Simulation summary

Within PBEsol, Pb₁₁Bi (Pmm2) (-1.6% uniaxial strain along [001]) (remark: doubtful) is found to have a density of states within about 0.4 eV of the Fermi level of 0.465 states/eV per atom.
Within PBE, a sheet of GaS (+4.5% biaxial strain in its plane) is found to have an ionization potential of 6.04 eV.
delafossite CuRhO₂ (R3̄m) was studied in r2SCAN, where its hole mass (harmonic mean over directions) equals 2.171 m_e.
Within TPSS, PdSe₂ (Pbca) is found to have a density of states within about 0.4 eV of the Fermi level of 0.575 states/eV per atom.
CoPtPdNi (P4mm) was studied in PBE, where its theoretical band gap equals 0.00 eV.
In the lab, In0.5Ga1.5O3 (alloy, monoclinic beta-Ga2O3 type (dominant), C2/m) shows a band gap of 4.55 eV (film). InGa₃O₆ (Cm) (at 1.5 GPa) was studied in HSE06@PBE, where its theoretical smallest direct gap equals 3.509 eV.
MnZn₄Se₅ (R3m) was studied in LAK, where its net magnetic moment equals 0.50 μB per atom.
Ti₂ReMoS₈ (P3m1) (+4.5% shear strain between [11-20] and [1-100]) was studied in PBE+D3(BJ), where its mean distance to the nearest neighbour equals 2.392 Å, its shortest distance from Mo to its first shell of neighbours equals 2.398 Å and its longest distance from Mo to its first shell of neighbours equals 2.442 Å.
RbYS₂ (R3̄m) (+2% biaxial strain in the (11-20) plane, other dimensions held) was studied in PBE, where its lowest optical phonon at the zone centre (negative if imaginary) equals 63.15 cm⁻¹.
Within PBEsol, Sr₂ZrSnO₆ (P4/mmm) is found to have a density of 5.798 g/cm³, a mean distance to the nearest neighbour of 2.207 Å, a lattice constant a of 4.111 Å, a lattice constant c of 8.154 Å and a mean distance from the Sn site to its 6 nearest neighbours of 2.043 Å.
Experiment gives SrO (Fm-3m) a formation enthalpy of -141 kcal/mol (rock salt). Within LDA, rock-salt SrO (Fm-3m) is found to have a formation energy of -3.07 eV per atom.
Within HSE06@PBE, KNaH₂S₂ (Pm) is found to have a theoretical smallest direct gap of 3.894 eV.